First-principles data

Compound, Symmetry, Case, measured, Method, Remark, Result
hexagonal Sn2CGe, "P6_3mc, no. 186", "(10-10) slab, t_film = 16.9 Å", -, DFT (PBE), -, mean density of states in a window of roughly ±0.2 eV centred on EF 0.410 states/eV per atom
B1 RbCl, -, "(001) slab, t_film = 16.3 Å", -, DFT-LDA, -, ionisation energy 6.22 eV
Fe6Co3PdNi2, Cmmm, "neutral Co vacancy (next to 8 Fe, 3 Ni and 1 Pd), 24-atom cell, from the pure elements", -, DFT (PBEsol), -, formation enthalpy 1.90 eV
FeSi-type RuGe, -, "(001) slab, t_film = 4.8 Å", -, DFT (PBE), doubtful: it includes the strain energy of another functional's geometry, surface energy γ 1.19 J/m^2
orthorhombic PdNiSi, "Amm2, no. 38", -, -, SevenNet-0 (machine-learned potential), doubtful: it relaxed to a cell whose proportions differ from the given one's by over 8%, formation energy per atom -0.57 eV atom⁻¹
cubic MoO3, -, "neutral O-site vacancy, cell size N_atoms = 32", -, AM05, -, mean density of states in a window of roughly ±0.4 eV centred on EF 0.154 states/eV per atom
Cu, -, "(111) film, thickness ~10 Å, Ni replacing the outermost Cu atoms", -, r2SCAN meta-GGA, doubtful, total magnetic moment per atom 0.29 μB per atom
orthorhombic Sn3GeO8, "Immm, no. 71", "Sn-site In (site 1 of 2), substituted fraction x = 1/6", -, MACE-MPA-0 (machine-learned potential), -, ΔE_sub 1.48 eV
rhombohedral PdPtTe2, "R3m, no. 160", -, -, DFT (PBE), -, V/N 23.7 A^3/atom
tetragonal Hf2GaSb3, "P-4m2, no. 115", "neutral Hf-site vacancy, supercell size: 24 atoms, reference: pure elements", -, PET-OMat-S (machine-learned potential), -, formation enthalpy 3.05 eV
L10 NiFe, "P4/mmm, no. 123", -, "Fe0.5Ni0.5 (alloy, Fm-3m): ordered moment 2.6 μB (for Fe, neutron diffraction and magnetometry)", DFT (PBEsol), -, mean density of states in a window of roughly ±0.2 eV centred on EF 0.645 states/eV per atom; ⟨vF⟩ 4.574 10⁵ m/s; spin polarization near the Fermi level -28.22 %; maximum site-projected spin moment 2.541 μ_B
trigonal MgZnO2, "P3m1, no. 156", "(11-20) slab, t_film = 8.2 Å", -, DFT (PBEsol), -, ionisation energy 5.42 eV
cubic MgTe, "F-43m, no. 216", -, band gap 3.6 eV, r²SCAN+D3(BJ), -, calculated VBM–CBM gap 3.16 eV
chalcopyrite MgSiAs2, -, "(110) slab, t_film = 6.3 Å", -, DFT (PBEsol), -, surface energy γ 0.72 J/m^2
CuAlTe2, P-3m1, -, -, DFT (PBEsol), -, mean density of states in a window of roughly ±0.4 eV centred on EF 0.300 states/eV per atom
BiSbTe3, P21/m, -, -, DFT-LDA, doubtful: the gap is so narrow that the bands may be crossed or inverted, calculated VBM–CBM gap 0.02 eV
CrB-type NiB, -, "(001) slab, t_film = 7.4 Å", -, DFT (PBE), -, mean density of states in a window of roughly ±0.2 eV centred on EF 0.332 states/eV per atom
hexagonal NiAg, "P-6m2, no. 187", "(11-20) slab, t_film = 4.0 Å", -, DFT (PBEsol), -, spin polarization near the Fermi level -69.57 %
tetragonal CoNi2Si6, "I4/mmm, no. 139", "(100) slab, t_film = 7.6 Å", -, DFT-LDA, -, calculated VBM–CBM gap 0.00 eV
InAlGaN3, Cm, -, -, PET-OMAD-S (machine-learned potential), -, "Hill-averaged shear modulus GH 82.09 GPa; E_VRH 211.3 GPa; maximum phonon frequency at Γ (simulation cell) 730.4 cm-1; E_mix (ref. InAl2N3 and InGa2N3, both Cm) -0.990 meV/atom; polycrystalline Poisson's ratio ν (Hill average) 0.287; Vickers hardness predicted by an empirical model 12.39 GPa"
trigonal WMoN2, "P-3m1, no. 164", "W-site Hf, substituted fraction x = 1/9", -, r2SCAN meta-GGA, -, ΔE_sub -2.70 eV
LaYTe6, Amm2, "sheet, 1 layer", -, DFT-LDA, -, work function φ 5.12 eV
moncheite (PtTe2), -, "Te-site P, substituted fraction x = 1/18", -, DFT (PBEsol), -, ΔE_sub 0.47 eV
In2CS, R3m, "(11-20) surface, 5.7 Å film", -, DFT (PBEsol), -, surface energy γ 0.94 J/m^2
orthorhombic RuB2, "Pmmn, no. 59", "neutral Ru-site vacancy, B-rich limit, 24-atom supercell", -, MACE-MPA-0 (machine-learned potential), -, formation enthalpy 2.94 eV
rhombohedral Ce2TeI2, "R-3m, no. 166", "sheet, number of layers: 1", -, DFT-LDA, -, total magnetic moment per atom 0.63 μB per atom
B20 PtAl, -, "(001) slab, t_film = 4.9 Å", -, DFT (PBEsol), -, surface energy γ 1.65 J/m^2
WSiC2, P3m1, "(11-20) surface, 4.6 Å film", -, r2SCAN meta-GGA, -, work function φ 4.41 eV
In3GaTe2SeS, -, sheet, -, r2SCAN meta-GGA, -, E_vac − E_CBM 4.17 eV
HfPtSi, Pnma, "(001) surface, 7.5 Å film", -, r²SCAN+D3(BJ)-ATM, -, calculated VBM–CBM gap 0.00 eV
cubic PdF2, "Pa-3, no. 205", "(001) slab, t_film = 5.3 Å", -, DFT (PBEsol), "doubtful: the cells may differ in a second way, such as a distortion that only some of them made, so their differences needn't come from the stated change", ionisation energy 6.52 eV
Mg4S2SeTe, Cmmm, "neutral S vacancy, 32-atom cell, from the pure elements", -, DFT (PBE), -, formation enthalpy 3.96 eV